Simulation summary

## Ba<sub>2</sub>Cu<sub>2</sub>ZrSe<sub>5</sub> [C2/m]
r2SCAN+rVV10 results
cell volume per atom: 24.7 Å³ per atom

## MnCrVO4 [Imma]
r2SCAN+U results
cell volume per atom: 10.9 Å³ per atom

## BaGa2Se4 [Cccm]
r2SCAN+rVV10 results
cell volume per atom: 28.6 Å³ per atom

## FeAlO3 [Pna21]
r2SCAN+U results
cell volume per atom: 9.9 Å³ per atom
expt.: volume = 9.85 Å³/atom (298 K, diffraction)